Calculated properties

Q: What does PBEsol give for Ba2Mg3Ag (space group R-3m)?
A: The V/N is 30.1 Å³ per atom.

Task: estimate the r²SCAN result for Al3SnGd (space group I4mm).
Answer: V/N 21.9 Å³ per atom

Q: What does MACE-MPA-0 (machine-learned potential) give for Bi2Ca (space group Cmcm)?
A: The V/N is 32.0 Å³ per atom.
Measurements on it find a volume of 30.82 Å³/atom (diffraction).

Q: What does WC give for LiNaK2Se2 (space group P-4m2)?
A: The V/N is 26.5 Å³ per atom.

Q: What does r2SCAN+D3(BJ)-ATM give for GaIn5As3PSb2 (space group P1) ((010) in-plane biaxial strain of +1.2%)?
A: The V/N is 29.0 Å³ per atom.

Task: estimate the r²SCAN result for AlTiO3 (space group R-3).
Answer: V/N 9.5 Å³ per atom

Q: What does r²SCAN give for IrSb2 (space group Fm-3m)?
A: The V/N is 22.4 Å³ per atom.

Task: estimate the r²SCAN result for K2N3I (space group P4/mbm).
Answer: V/N 23.6 Å³ per atom

Q: What does SevenNet-l3i5 (machine-learned potential) give for VNb3C2Si2 (space group Pm)?
A: The V/N is 13.5 Å³ per atom.

Task: estimate the r²SCAN result for AlSiCN (space group P3m1).
Answer: V/N 10.4 Å³ per atom

Q: What does HSE06 give for SrCu2SiS4 (space group I-42m)?
A: The V/N is 20.0 Å³ per atom.

Q: What does rev-vdW-DF2 give for P2Te (space group P21/m)?
A: The V/N is 23.8 Å³ per atom.